PBE0 gives hexagonal intermetallic Co$_{2}$Al$_{5}$ (space group P6$_{3}$/mmc, no. 194) a formation energy of -0.33 eV per atom. In experiments on Co2Al5 (P63/mmc), the formation enthalpy is -70 kcal/mol, or -0.434 eV/atom (298 K).
r2SCAN0 gives cotunnite-type tin dichloride (space group Pnma, no. 62) a theoretical band gap of 4.85 eV. Measurements on SnCl2 (Pnma) find a band gap of 3.9 eV (300 K, diffuse reflectance).
r2SCANh gives cubic uranium trialuminide (space group Pm$\bar{3}$m, no. 221) a formation energy of -0.43 eV per atom. Measurements on UAl3 (Pm-3m) find a formation enthalpy of -108.4 kJ/mol (298 K, adiabatic calorimetry).
revPBE+D3 gives lacunar spinel GaMo$_{4}$S$_{8}$ (space group F$\bar{4}$3m, no. 216) a volume of 17.1 Å³ per atom. Experiment gives it a volume of 17.77 Å³/atom (diffraction).
HSE06, corrected for spin-orbit coupling gives NaCl-type thorium nitride a formation energy of -1.62 eV per atom. Measurements on it find a formation enthalpy of -391.2 kJ/mol (298.15 K, National Bureau of Standards selected value).
PBE gives cubic intermetallic GdRh (space group Pm$\bar{3}$m, no. 221) a net magnetic moment of 3.50 μB per atom. When GdRh (phase not stated) is measured, the saturation moment per atom is 3.3 μB (4.2 K).
HSE06 predicts that rutile-type ruthenia has a volume of 10.4 Å³ per atom. Experiment gives it a volume of 10.46 Å³/atom (diffraction).
BLYP predicts that monoclinic perovskite bismuth manganese trioxide (space group C2/c, no. 15) (remark: without LO-TO splitting) has a highest zone-center phonon frequency of 574 cm⁻¹. Measurements on it find a highest zone-centre phonon of 637 cm⁻¹ (at 300 K, by Raman spectroscopy, on a single crystal).